## Zn₇HgSe₇Te (P3m1), -2% uniaxial deformation along [0001]
Stillinger-Weber (force field) results
average volume per atom: 23.9 Å^3/atom

## SrNiGa₆ (P4/mmm)
DFT-PBEsol results
average volume per atom: 18.0 Å^3/atom

## Ti₄GaC₃ (P6₃/mmc), +1% isotropic strain within the (0001) plane
PET-OMAD-S (machine-learned potential) results
average volume per atom: 11.8 Å^3/atom

## ordered ScTe₀.₇₅Se₀.₂₅ (Cmmm), -1.2% uniaxial deformation along [100]
DFT-PBEsol results
average volume per atom: 23.1 Å^3/atom

## NaAg₃HfTe₄ (P-43m), +0.8% uniaxial deformation along [001]
DFT-HSE06 results
average volume per atom: 33.2 Å^3/atom

## Au₂SnBi (P-3m1)
PET-OMat-S (machine-learned potential) results
average volume per atom: 25.2 Å^3/atom

## W (Fm-3m)
EAM (force field) results
average volume per atom: 17.5 Å^3/atom
expt.: W (Im-3m): volume 15.85 Å³/atom (diffraction)

## TiHfCN (P4/mmm)
PET-OMAD-S (machine-learned potential) results
average volume per atom: 10.7 Å^3/atom

## Cu₃AgZn₂Si₂Te₈ (C2)
DFT-r2SCAN results
average volume per atom: 27.4 Å^3/atom

## Sc₂MnFeIr₂Al₂ (P-4m2)
rVV10 results
average volume per atom: 15.1 Å^3/atom

## PbIn₂SnO₆ (R-3), pressure: 3 GPa
PET-MAD-S 1.6 (machine-learned potential) results
average volume per atom: 15.4 Å^3/atom

## Nb2C (P-3m1), +1.5% biaxial strain in the (10-10) plane
DFT-r2SCAN results
average volume per atom: 14.4 Å^3/atom

## Cd₂WNbN₄ (P-6m2)
TPSS results
average volume per atom: 11.9 Å^3/atom

## Nb₂WTe₆ (C2/m)
rev-vdW-DF2 results
average volume per atom: 26.4 Å^3/atom

## Ga₅Al₃Se₇S (P3m1), pressure: 2 GPa
r2SCAN+D3(BJ) results
average volume per atom: 22.9 Å^3/atom

## tetragonal strontium stannate (I4/mcm)
DFT-HSE06 results
average volume per atom: 13.2 Å^3/atom
expt.: SrSnO3 (Pnma): volume 13.07 Å³/atom (diffraction)

## GeMg₄O₅ (I4/mmm)
DFT-r2SCAN results
average volume per atom: 10.2 Å^3/atom

## NiIn5 (Pmma)
MACE-MPA-0 (machine-learned potential) results
average volume per atom: 23.1 Å^3/atom

## C₁₀H₈Cl₂F₂N₂Pt (P-1), pressure: 0.5 GPa
r2SCAN+D3(BJ)-ATM+SOC results
average volume per atom: 11.3 Å^3/atom
expt.: C10H8Cl2F2N2Pt (P-1) at ambient pressure: volume 11.95 Å³/atom (150 K, diffraction)

## ScPtCo₂ (P4/mmm), FM configuration
DFT-r2SCAN results
remark: doubtful: it relaxed to a cell whose proportions differ from the given one's by over 8%
average volume per atom: 14.2 Å^3/atom

## IrWO4 (I41md)
DFT-PBEsol results
average volume per atom: 11.0 Å^3/atom

## Sr2ZrPt3Sb4 (P-4m2), -2.4% biaxial strain in the (001) plane
DFT-r2SCAN results
average volume per atom: 23.9 Å^3/atom

## HfTiMo₂Si₄ (Pmm2), pressure: 1.5 GPa
PET-OMat-S (machine-learned potential) results
average volume per atom: 15.4 Å^3/atom

## rhodium aluminide (RhAl) (P2₁3)
BEEF-vdW results
average volume per atom: 14.2 Å^3/atom

## Ti₃Nb₃Pd₂ (R32)
DFT-PBEsol results
average volume per atom: 16.1 Å^3/atom

## Ca₄Cu₈PbGeAs₆ (I-42m)
DFT-PBEsol results
average volume per atom: 17.7 Å^3/atom

## GaSeS (Pmna)
DFT-PBEsol results
remark: doubtful: it relaxed to a cell whose proportions differ from the given one's by over 8%
average volume per atom: 23.3 Å^3/atom

## CeLi₂In (Fm-3m)
PET-OMat-S (machine-learned potential) results
average volume per atom: 21.7 Å^3/atom

## Sc₅PdSn₄ (P4/mmm)
DFT-r2SCAN results
average volume per atom: 21.8 Å^3/atom

## Cd6Co (R-3)
DFT-PBEsol results
average volume per atom: 18.5 Å^3/atom

## SrRhBr₆ (R-3m)
SevenNet-0 (machine-learned potential) results
average volume per atom: 35.0 Å^3/atom

## C54 titanium digermanide (Fddd), +3% uniaxial deformation along [100]
r2SCAN+rVV10 results
average volume per atom: 16.0 Å^3/atom
expt.: unstrained TiGe2 (Fddd): volume 15.97 Å³/atom (diffraction)